First-principles data

Formula	Symmetry	Case	Theory	Result	lab value
LiAg3Br4	Pm-3m	-	PET-OMAD-S (machine-learned potential)	Hill shear modulus 10.77 GPa; Young's modulus (Voigt–Reuss–Hill average) 29.88 GPa; largest normal-mode wavenumber at the simulation cell's Brillouin-zone center 137.4 1/cm; alloy formation enthalpy from the Fm-3m parent compounds AgBr and LiBr 6.495 meV/atom; VRH Poisson's ratio 0.387; longitudinal sound speed in the polycrystalline material 3.124 km/s	-
Ba3SrTe4	Pm-3m	-	GGA-PBEsol	Hill shear modulus 18.52 GPa; Young's modulus (Voigt–Reuss–Hill average) 46.78 GPa; largest normal-mode wavenumber at the simulation cell's Brillouin-zone center 111.6 1/cm; alloy formation enthalpy from the Fm-3m parent compounds BaTe and SrTe 14.51 meV/atom; VRH Poisson's ratio 0.263; longitudinal sound speed in the polycrystalline material 3.338 km/s	-
delafossite AgInO2	R-3m	-0.5% biaxial strain in the (0001) plane	GGA-PBEsol	Hill shear modulus 31.54 GPa; Young's modulus (Voigt–Reuss–Hill average) 87.45 GPa; elastic constant C11 176.9 GPa; elastic constant C12 76.94 GPa; elastic constant C13 92.28 GPa	-
hexagonal ZnTe	P63mc, #186	-	bond-order (force field)	Hill shear modulus 21.47 GPa; Young's modulus (Voigt–Reuss–Hill average) 57.41 GPa; elastic constant C11 87.84 GPa; elastic constant C12 45.97 GPa; elastic constant C13 41.02 GPa; elastic constant C33 97.72 GPa	ZnTe (F-43m): shear modulus 23.5 GPa, Young's modulus 61.3 GPa (bulk sample, nanoindentation)
TiO2	Pnma	-	GGA-PBEsol	Hill shear modulus 23.74 GPa; Young's modulus (Voigt–Reuss–Hill average) 63.43 GPa; energy relative to anatase 54.15 meV/atom; VRH Poisson's ratio 0.336; longitudinal sound speed in the polycrystalline material 5.994 km/s	TiO2 (P42/mnm): Poisson's ratio 0.28 (296 K, purity 99.6%, sample density 4.01 g/cm3); TiO2 (rutile, P42/mnm): shear modulus 108.1 GPa (isotropic polycrystalline average), Young's modulus 293 GPa, longitudinal speed of sound 9.2 km/s (single crystal, 298 K, Hill average from single-crystal constants, Brillouin scattering)
2H-SiC	P63mc, #186	biaxial ε_∥ = -1.5%, (0001) plane	GGA-PBEsol	Hill shear modulus 190.1 GPa; Young's modulus (Voigt–Reuss–Hill average) 453.3 GPa; elastic constant C11 546.1 GPa; elastic constant C12 136.9 GPa; elastic constant C13 66.65 GPa	unstrained SiC (phase not stated): shear modulus 170 GPa (ceramic, sintered plate, average of nine points, ultrasonic pulse-echo); unstrained SiC (phase not stated, 4-layer polytype): Young's modulus 428 GPa (ceramic, 298 K, densified with 1.65 wt% Al at 2200 C, mixed 4H/6H/15R polytypes)
Zr2TaC2N	P-3m1, #164	-	SevenNet-l3i5 (machine-learned potential)	Hill shear modulus 131.7 GPa; Young's modulus (Voigt–Reuss–Hill average) 336.7 GPa; elastic constant C11 422.6 GPa; elastic constant C12 167.1 GPa; elastic constant C13 173.2 GPa; elastic constant C33 403.9 GPa	-
NiCuAl2	P4/mmm, #123	-	PET-OMat-S (machine-learned potential)	Hill shear modulus 55.80 GPa; Young's modulus (Voigt–Reuss–Hill average) 147.4 GPa; elastic constant C11 170.0 GPa; elastic constant C12 123.2 GPa; elastic constant C13 121.0 GPa; elastic constant C33 163.5 GPa	-
Al2NbRu3	P4/mmm, #123	-	PET-OMAD-S (machine-learned potential)	Hill shear modulus 115.1 GPa; Young's modulus (Voigt–Reuss–Hill average) 293.0 GPa; elastic constant C11 376.7 GPa; elastic constant C12 149.2 GPa; elastic constant C13 123.1 GPa; elastic constant C33 384.8 GPa	-
MgZnTe2	R3m	-	GGA-PBEsol	Hill shear modulus 16.14 GPa; Young's modulus (Voigt–Reuss–Hill average) 42.94 GPa; elastic constant C11 67.06 GPa; elastic constant C12 30.05 GPa; elastic constant C13 27.39 GPa	-
BaAlSiH	P3m1, #156	-	GGA-PBEsol	Hill shear modulus 41.28 GPa; Young's modulus (Voigt–Reuss–Hill average) 98.52 GPa; elastic constant C11 136.1 GPa; elastic constant C12 33.40 GPa; elastic constant C13 27.52 GPa	-
PbAg2S2	P-3m1, #164	-	PET-OMat-S (machine-learned potential)	Hill shear modulus 17.66 GPa; Young's modulus (Voigt–Reuss–Hill average) 47.80 GPa; elastic constant C11 79.88 GPa; elastic constant C12 44.85 GPa; elastic constant C13 41.83 GPa; elastic constant C33 73.66 GPa	-
rock salt RbBr	Fm-3m, #225	4.5 GPa	PET-OMAD-S (machine-learned potential)	Hill shear modulus 8.43 GPa; Young's modulus (Voigt–Reuss–Hill average) 23.41 GPa; elastic constant C11 87.06 GPa; elastic constant C12 8.80 GPa; elastic constant C44 0.54 GPa; VRH Poisson's ratio 0.388	RbBr (Fm-3m) at ambient pressure: shear modulus 6.5 GPa (298 K, Hill average of single-crystal elastic constants, ultrasonic); RbBr (NaCl structure, Fm-3m) at ambient pressure: Young's modulus 16.71 GPa (polycrystal, 298 K, Voigt-Reuss-Hill average of single-crystal constants, from single-crystal elastic constants); RbBr (NaCl type, Fm-3m) at ambient pressure: C12 4.8 GPa (single crystal, 298 K); RbBr (cubic, Fm-3m) at ambient pressure: C11 31.52 GPa (single crystal, 300 K); RbBr (rock salt, Fm-3m) at ambient pressure: Poisson's ratio 0.298 (single crystal, 295 K, Hill average of single-crystal constants, ultrasonic pulse); RbBr (rock-salt, Fm-3m) at ambient pressure: C44 3.9 GPa (single crystal, 300 K)
B2 ZrRu	Pm-3m, #221	-	PET-OMAD-S (machine-learned potential)	Hill shear modulus 77.20 GPa; Young's modulus (Voigt–Reuss–Hill average) 203.2 GPa; elastic constant C11 331.9 GPa; elastic constant C12 109.8 GPa; elastic constant C44 60.30 GPa; VRH Poisson's ratio 0.316	-
CdCN2	R-3m, #166	-	PET-OMAD-S (machine-learned potential)	Hill shear modulus 21.58 GPa; Young's modulus (Voigt–Reuss–Hill average) 60.06 GPa; elastic constant C11 113.2 GPa; elastic constant C12 58.33 GPa; elastic constant C13 76.60 GPa; elastic constant C33 247.5 GPa	-
ScInN2	P-4m2, #115	-	PET-MAD-S 1.6 (machine-learned potential)	Hill shear modulus 49.20 GPa; Young's modulus (Voigt–Reuss–Hill average) 131.7 GPa; elastic constant C11 230.7 GPa; elastic constant C12 62.17 GPa; elastic constant C13 116.8 GPa; elastic constant C33 167.3 GPa	-
AlB2-type TiB2	P6/mmm	-	PET-OMAD-S (machine-learned potential)	Hill shear modulus 248.4 GPa; Young's modulus (Voigt–Reuss–Hill average) 555.1 GPa; elastic constant C11 635.3 GPa; elastic constant C12 61.73 GPa; elastic constant C13 90.30 GPa; elastic constant C33 443.8 GPa	shear modulus 255 GPa (polycrystal, 293 K, evaluated trend of published measurements), Young's modulus 560 GPa (hexagonal), C11 690 GPa (hexagonal, single crystal, 298 K), C12 48 GPa (single crystal, dynamic resonance), C13 101 GPa (hexagonal), C33 440 GPa (hexagonal, single crystal, 298 K)
SnSi3O8	Immm, #71	-	PET-OMAD-S (machine-learned potential)	Hill shear modulus 148.2 GPa; Young's modulus (Voigt–Reuss–Hill average) 371.8 GPa; largest normal-mode wavenumber at the simulation cell's Brillouin-zone center 906.3 1/cm; VRH Poisson's ratio 0.254; longitudinal sound speed in the polycrystalline material 9.364 km/s; transverse elastic wave velocity in the polycrystal 5.376 km/s	-
B2 YIr	Pm-3m	-	PET-OMAD-S (machine-learned potential)	Hill shear modulus 27.65 GPa; Young's modulus (Voigt–Reuss–Hill average) 77.62 GPa; elastic constant C11 144.7 GPa; elastic constant C12 128.8 GPa; elastic constant C44 59.21 GPa; VRH Poisson's ratio 0.404	-
InAlO3	R3m	-	GGA-PBE	Hill shear modulus 86.25 GPa; Young's modulus (Voigt–Reuss–Hill average) 223.6 GPa; elastic constant C11 286.5 GPa; elastic constant C12 141.8 GPa; elastic constant C13 121.8 GPa	-
MgGeN2	P3m1	-	GGA-PBEsol	Hill shear modulus 70.96 GPa; Young's modulus (Voigt–Reuss–Hill average) 181.5 GPa; elastic constant C11 249.0 GPa; elastic constant C12 96.29 GPa; elastic constant C13 65.97 GPa	-
LiBiSe2	R-3m	-	PET-OMAD-S (machine-learned potential)	Hill shear modulus 22.10 GPa; Young's modulus (Voigt–Reuss–Hill average) 55.60 GPa; elastic constant C11 74.91 GPa; elastic constant C12 24.80 GPa; elastic constant C13 23.70 GPa; elastic constant C33 54.35 GPa	-
CdS	P63/mmc, #194	-	PET-OMAD-S (machine-learned potential)	Hill shear modulus 15.74 GPa; Young's modulus (Voigt–Reuss–Hill average) 44.25 GPa; energy difference ΔE with respect to the wurtzite phase 132.9 meV/atom; VRH Poisson's ratio 0.405; longitudinal sound speed in the polycrystalline material 4.063 km/s; transverse elastic wave velocity in the polycrystal 1.621 km/s	CdS (P63mc): Poisson's ratio 0.38, longitudinal speed of sound 4.5 km/s (300 K); CdS (hexagonal, P63mc): shear modulus 15 GPa (polycrystal, 293 K), Young's modulus 42 GPa (293 K, polycrystal average from single-crystal data); CdS (hexagonal, class 6mm, P63mc): transverse speed of sound 1800 m/s (piezoelectrically stiffened shear mode v4D)
BeCl2	P3121	-	PET-OMAD-S (machine-learned potential)	Hill shear modulus 14.31 GPa; Young's modulus (Voigt–Reuss–Hill average) 35.17 GPa; elastic constant C11 31.47 GPa; elastic constant C12 12.28 GPa; elastic constant C13 12.84 GPa; elastic constant C33 65.44 GPa	-